formula & space group & case & lab value & method & theoretical band gap E_g [eV] \\
\hline
trigonal SrAl₂SiSn & P3m1 & - & - & HSE06 & 0.00 \\
r-BN & - & under 1.5 GPa pressure & BN (3-layer polytype, R3m) at ambient pressure: optical gap 5.95 eV (8 K, micro-photoluminescence) & HSE06 & 5.30 \\
rhombohedral Rb₃YI₆ & R-3 & - & - & rMS-RPBEl & 3.99 \\
tetragonal ordered K₁.₅Na₀.₅Se & P-4m2 & in the unit cell of K₃NaTe₂ & - & LDA & 1.44 \\
tetragonal Ni₂InAuSn₂ & P-4m2 & - & - & HSE06 & 0.00 \\
rhombohedral Ge₄MgSSe₄ & R3m & - & - & HSE06 & 1.03 \\
trigonal RbNaTeI₆ & P312 & - & - & PBEsol & 2.04 \\
tetragonal SrZn₃Si & I4mm & - & - & PBEsol+D3(BJ) & 0.00 \\
hexagonal Cd₂MgS₃ & P6₃mc & - & - & evGW0@r²SCAN & 3.02 \\
tetragonal Ca₂InO₃Cl & P4/nmm & - & - & HSE06 & 3.76 \\
trigonal CdTiSeO₆ & P312 & - & - & B3LYP & 3.31 \\
MgAl₂O₄ spinel & - & under uniaxial strain of -4.5% in the [111] direction & - & LDA (VWN) & 5.22 \\